DFT results

In$_{2}$AlN$_{3}$ (indium aluminum nitride) [P3m1] | PBEsol | volume 13.7 Å³/atom
chalcopyrite CuGaTe$_{2}$, +1.6% biaxial strain in the (001) plane | PET-OMAD-S (machine-learned potential) | lowest optical phonon at the zone centre (negative if imaginary) 51.16 cm⁻¹
Ca$_{2}$AlTaO$_{6}$ (calcium aluminum tantalum oxide) [I4/m], at 16 GPa | MACE-MPA-0 (machine-learned potential) | volume 10.6 Å³/atom
MgZn$_{3}$O$_{4}$ (magnesium zinc oxide) [P3m1], +2.4% biaxial strain in the (0001) plane, other dimensions held | PBE (remark: doubtful) | static dielectric constant 10.2
YScAl$_{2}$O$_{6}$ (yttrium scandium aluminum oxide) [P$\bar{3}$m1], -1.2% biaxial strain in the (10-10) plane | r²SCAN | energy relative to the unstrained cell 3.342 meV/atom | mean in-plane stress, positive in tension -3.926 GPa
Nb-Mo-Co compound NbMoCo$_{6}$ [P$\bar{6}$m2] | LDA (VWN) | magnetic moment 0.00 μB/atom
CdZrO$_{3}$ (cadmium zirconium oxide) [R3c], +3% uniaxial strain along [1-100] | PBE | electron effective mass 0.42 m_e
In4N3As [Amm2], +2% biaxial strain in the (010) plane, other dimensions held | PBE | density of states within about 0.2 eV of the Fermi level 0.128 states/eV per atom | energy relative to the unstrained cell 8.736 meV/atom | mean in-plane stress, positive in tension 3.666 GPa
KLiTe$_{2}$ (potassium lithium telluride) [P6$_{3}$/mmc], at 6 GPa | PBEsol | lowest optical phonon at the zone centre (negative if imaginary) -28.75 cm⁻¹
Ca2PF [P-3m1] | r²SCAN | volume 22.5 Å³/atom
Sr$_{2}$TiMnO$_{6}$ (strontium titanium manganese oxide) [P4/mmm], +1.6% biaxial strain in the (001) plane, other dimensions held | SevenNet-l3i5 (machine-learned potential) (remark: not the ground state) | energy relative to the unstrained cell 5.697 meV/atom | mean in-plane stress, positive in tension 4.644 GPa
ZrTiO$_{4}$ (zirconium titanium oxide) [I$\bar{4}$m2] | PBE | calculated band gap 2.19 eV [expt.: ZrTiO4 (alloy, Pbcn): band gap 3.65 eV (diffuse reflectance at room temperature)]